{"compound": "NaIrO3", "space_group": "Cmcm", "method": "r2SCAN", "modulus of rigidity (G) [GPa]": 57.1, "modulus of elasticity [GPa]": 146, "Poisson's ratio ν": 0.28, "crystallographic density Dx [g/cm3]": 7.84, "incompressibility K [GPa]": 99.0, "universal anisotropy factor AU": 2.4}
{"compound": "NiTbBC", "space_group": "P4/nmm", "method": "r2SCAN", "modulus of rigidity (G) [GPa]": 93.6, "modulus of elasticity [GPa]": 237, "Poisson's ratio ν": 0.27, "crystallographic density Dx [g/cm3]": 8.24, "incompressibility K [GPa]": 170, "universal anisotropy factor AU": 0.23}
{"compound": "Mn2Ir6B", "space_group": "Fm-3m", "method": "r2SCAN", "modulus of rigidity (G) [GPa]": 126, "modulus of elasticity [GPa]": 327, "Poisson's ratio ν": 0.30, "crystallographic density Dx [g/cm3]": 17.3, "incompressibility K [GPa]": 270, "universal anisotropy factor AU": 0.00}
{"compound": "FeCo3N", "space_group": "Pm-3m", "method": "r2SCAN", "modulus of rigidity (G) [GPa]": 114, "modulus of elasticity [GPa]": 293, "Poisson's ratio ν": 0.29, "crystallographic density Dx [g/cm3]": 7.98, "incompressibility K [GPa]": 235, "universal anisotropy factor AU": 0.19}
{"compound": "GaNi₂Y₅", "space_group": "I4/mcm", "method": "r2SCAN", "modulus of rigidity (G) [GPa]": 17.9, "modulus of elasticity [GPa]": 49.0, "Poisson's ratio ν": 0.37, "crystallographic density Dx [g/cm3]": 5.54, "incompressibility K [GPa]": 62.1, "universal anisotropy factor AU": 0.75}
{"compound": "gamma-BiB3O6", "space_group": "P21/c", "method": "r2SCAN", "modulus of rigidity (G) [GPa]": 112, "modulus of elasticity [GPa]": 267, "Poisson's ratio ν": 0.19, "crystallographic density Dx [g/cm3]": 6.17, "incompressibility K [GPa]": 143, "universal anisotropy factor AU": 0.24, "experiment": "BiB3O6 (C2): bulk modulus 38 GPa (high-pressure powder XRD); BiB3O6 (α, C2): density 5.033 g/cm³ (single crystal)"}
{"compound": "La2PdSi2", "space_group": "C2/m", "method": "r2SCAN", "modulus of rigidity (G) [GPa]": 34.6, "modulus of elasticity [GPa]": 89.7, "Poisson's ratio ν": 0.30, "crystallographic density Dx [g/cm3]": 6.12, "incompressibility K [GPa]": 71.1, "universal anisotropy factor AU": 0.55}
{"compound": "Sn₇CoLa₃", "space_group": "Amm2", "method": "r2SCAN", "modulus of rigidity (G) [GPa]": 37.1, "modulus of elasticity [GPa]": 93.5, "Poisson's ratio ν": 0.26, "crystallographic density Dx [g/cm3]": 7.38, "incompressibility K [GPa]": 64.2, "universal anisotropy factor AU": 0.21}